Calculations on Ni5O19Sr10 (C2/m) with r2SCAN yield an average volume per atom of 13.0 Å³ per atom.

Calculations on PdSe4V (P-3m1) with PBEsol yield an average volume per atom of 19.8 Å³ per atom.

With r²SCAN+U+rVV10, we obtain for Cl6Cs4Mn (P4/mnc) an average volume per atom of 35.4 Å³ per atom.

Calculations on Cu2O3Zn2 (I41/amd) with r2SCAN yield an average volume per atom of 12.6 Å³ per atom.

Calculations on Ga3LuO6 (Aea2) with r2SCAN yield an average volume per atom of 10.1 Å³ per atom.

Calculations on IrTaNbO7 (P21/c) with r²SCAN+rVV10 yield an average volume per atom of 11.4 Å³ per atom.

With r2SCAN, we obtain for O5WZn2 (C2/c) an average volume per atom of 13.1 Å³ per atom.

With r2SCAN, we obtain for zirconium(III) nitride (P63/mmc) an average volume per atom of 12.1 Å³ per atom. Measurements on ZrN (Fm-3m) find a volume of 11.99 Å³/atom (diffraction).